Calculated properties

A 2D slab of GeC (+0.8% uniaxial strain along a shortest lattice vector) was studied in PBE+D3, where its electron affinity equals 2.46 eV.

trigonal CuLuNBr (No. 156) (on the lattice of LuCuNI) was studied in DFT (PBE), where its theoretical smallest direct gap equals 1.845 eV.

CsAgP2S6 (Imm2) was studied in DFT (PBEsol) (remark: doubtful), where its hole mass (harmonic mean over directions) equals 1.466 m_e.

Within DFT (PBE), rhombohedral LiSbO3 (No. 148) (-4.5% biaxial strain in the (11-20) plane) is found to have a theoretical band gap of 2.85 eV.

ScBiFe2O6 (R3) was studied in DFT (PBEsol) (remark: doubtful), where its electron effective mass equals 4.02 m_e.

Within GFN1-xTB (tight binding), monoclinic ordered InP0.5As0.5 (No. 8) (+1.6% biaxial strain in the (001) plane) is found to have a volume of 27.7 Å³/atom.

Within HSE06@PBE, alpha-Si3N4 (P31c) (-1.5% biaxial strain in the (10-10) plane, other dimensions held) is found to have a theoretical smallest direct gap of 6.123 eV. Experimentally, unstrained Si3N4 (P31c) has an optical gap of 5.6 eV (powder, diffuse reflectance edge).

monoclinic ReTiS2Se2 (No. 6) (+1% biaxial strain in the (001) plane) was studied in PBE+D3(BJ), where its volume equals 19.1 Å³/atom.

Within DFT (PBEsol), Mo3CrCN3 (Pm) (at 6 GPa) is found to have a theoretical band gap of 0.00 eV.

beta-Ge3N4 (No. 176) (+1.5% biaxial strain in the (0001) plane) was studied in DFT (PBE), where its theoretical band gap equals 1.80 eV.

Within r2SCAN+rVV10, hexagonal ScBN2 (No. 189) (on the lattice of AlBN2) is found to have a mean distance to the nearest neighbour of 1.518 Å and a mean distance from the Sc site to its 3 nearest neighbours of 1.881 Å.

Within DFT (PBE), quartz (SiO2) (No. 152) (-0.5% biaxial strain in the (0001) plane) (remark: doubtful) is found to have a hole mass (harmonic mean over directions) of 3.440 m_e.

Al2NP (P-6m2) was studied in PBE+D4 (remark: doubtful: it includes the strain energy of another functional's geometry), where its formation energy equals 0.13 eV/atom.

Within DFT (PBEsol), a sheet of SnTe (remark: without LO-TO splitting) is found to have a highest zone-center phonon of 166 cm-1.

Within r2SCAN meta-GGA, orthorhombic MnCs2S2 (No. 72) (remark: not the ground state) is found to have a largest spin moment on one atom of 4.226 μB.

Within SevenNet-l3i5 (machine-learned potential), TiNbCoAl5 (P4/mmm) is found to have a lowest optical phonon at the zone centre (negative if imaginary) of -33.19 cm⁻¹.